Formula; Space group; Case; expt.; Method; Remark; Result
SmPt3Se4; Pm-3n; -; -; r2SCAN; 4f levels left out; calculated band-gap energy 0.00 eV
Mg4GeN4; P-1; -; -; r2SCAN; -; cell volume per atom 11.5 Å3/atom
CaLa2PtO6; P21/c; (11-2) facet; -; r²SCAN+rVV10; may be polar; surface energy γ 1.73 J/m^2
ordered HgSe0.75S0.25; P-4m2; -; -; r2SCAN; -; E_form -0.24 eV per atom
Ta5P6; P63/mcm; (0001) facet; -; r2SCAN; -; work function 3.31 eV
ordered V3Sn0.5Si0.5; Pm-3; -; -; r2SCAN; -; E_form -0.28 eV per atom
rhombohedral Bi2Te3; R-3m; -; bulk modulus 28.1 GPa (powder, equation-of-state fit below 3.2 GPa); r2SCAN; -; bulk modulus B 20 GPa
L21 Ni2MnGe; -; -; -; r2SCAN; -; "largest atomic magnetic moment 3.68 μ_B; net magnetization 1.06 T; absolute DOS spin polarization at EF 22 %; energetic preference for ferromagnetism over the lowest-lying alternative ordering 83 meV per magnetic atom"
Lu17Al6VO36; P1; -; -; r2SCAN; the magnetic order is undecided; magnetic moment 0.03 μB/atom
BaTa2O6; Pbam; -; -; HSEsol; -; E_form -3.19 eV per atom
MnGeI4; C2/m; (40-1) surface; -; r²SCAN+rVV10; -; surface energy γ 0.20 J/m^2
ordered Mg0.75Zn0.25Se; Pmn21; -; -; r2SCAN; -; "D_calc 3.71 g/cc; E_hull (compound itself excluded from the hull) 10 meV/atom; cohesion energy 3.40 eV per atom"